First-principles data

wurtzite aluminum antimonide
functional: GGA-PBEsol
remark: without LO-TO splitting
ω_max(Γ): 319 cm-1
experimental value: AlSb (F-43m): highest zone-centre phonon 319 cm⁻¹ (infrared reststrahlen reflectivity)

elpasolite cesium sodium yttrium fluoride
functional: GGA-PBEsol
remark: without LO-TO splitting
ω_max(Γ): 470 cm-1
experimental value: highest zone-centre phonon 468 cm⁻¹

CaC2-type barium peroxide, biaxially strained by +2.4% in the (001) plane
functional: SevenNet-0 (machine-learned potential)
remark: without LO-TO splitting
ω_max(Γ): 862 cm-1
experimental value: unstrained BaO2 (I4/mmm): highest zone-centre phonon 843 cm⁻¹ (powder, Raman)

hexagonal close-packed sodium
functional: GGA-PBEsol
remark: without LO-TO splitting
ω_max(Γ): 117 cm-1

rhombohedral sodium azide
functional: LDA
remark: without LO-TO splitting
ω_max(Γ): 2199 cm-1

Ga₂AlPN₂ [I4̄m2, No. 119]
functional: PET-OMat-S (machine-learned potential)
remark: without LO-TO splitting
ω_max(Γ): 590 cm-1

Ga3AlP4 [P-4m2]
functional: PET-OMAD-S (machine-learned potential)
remark: without LO-TO splitting
ω_max(Γ): 445 cm-1

cubic cobalt diselenide [Pa3̄, No. 205]
functional: GGA-PBEsol
remark: without LO-TO splitting
ω_max(Γ): 266 cm-1

BeZnS2 [P3m1]
functional: GGA-PBE
remark: without LO-TO splitting
ω_max(Γ): 551 cm-1

ScAl2N3 [P3m1]
functional: GGA-PBEsol
remark: without LO-TO splitting
ω_max(Γ): 765 cm-1

AlBAs₂ [P4̄m2, No. 115], external pressure of 6 GPa
functional: GGA-PBEsol
remark: without LO-TO splitting
ω_max(Γ): 638 cm-1

In2GaN3 [I-4m2]
functional: PET-OMAD-S (machine-learned potential)
remark: without LO-TO splitting
ω_max(Γ): 600 cm-1

indium gallium aluminum phosphide (InGaAlP₃) [P3m1, No. 156], [0001] axis strained uniaxially by +0.8%
functional: GGA-PBEsol
remark: without LO-TO splitting
ω_max(Γ): 430 cm-1

ordered AlP₀.₂₅As₀.₇₅ [I4̄2m, No. 121]
functional: GFN1-xTB (tight binding)
remark: without LO-TO splitting
ω_max(Γ): 396 cm-1

yttrium phosphide (YP₆) [Pm3̄m, No. 221]
functional: LDA
remark: without LO-TO splitting
ω_max(Γ): 501 cm-1

α-beryllium oxide, external pressure of 6 GPa
functional: GGA-PBEsol
remark: without LO-TO splitting
ω_max(Γ): 891 cm-1
experimental value: BeO (bromellite, P63mc) at ambient pressure: highest zone-centre phonon 1097 cm⁻¹ (Raman)

rock salt scandium arsenide [Fm3̄m, No. 225], external pressure of 15 GPa
functional: PET-OMAD-S (machine-learned potential)
remark: without LO-TO splitting
ω_max(Γ): 308 cm-1

Ag-Cu-Sn compound AgCuSn₂ [Pmm2, No. 25]
functional: MACE-MPA-0 (machine-learned potential)
remark: without LO-TO splitting
ω_max(Γ): 159 cm-1

ordered Ga₀.₅Al₀.₅Sb [P4̄m2, No. 115], external pressure of 6 GPa
functional: PET-OMAD-S+D3(BJ) (machine-learned potential)
remark: without LO-TO splitting
ω_max(Γ): 371 cm-1

AlBNP [P3m1, No. 156], biaxially strained by +2.4% in the (0001) plane
functional: GGA-PBEsol
remark: without LO-TO splitting
ω_max(Γ): 838 cm-1

rhombohedral aluminum fluoride
functional: GGA-PBEsol
remark: without LO-TO splitting
ω_max(Γ): 694 cm-1

magnesium plumbide [Fm3̄m, No. 225]
functional: SCAN
remark: without LO-TO splitting
ω_max(Γ): 208 cm-1

Ca2ZnP2 [I4/mmm]
functional: GGA-PBEsol
remark: without LO-TO splitting
ω_max(Γ): 421 cm-1

α-Ti [P63/mmc], at 6 GPa
functional: r²SCAN
remark: without LO-TO splitting
ω_max(Γ): 199 cm-1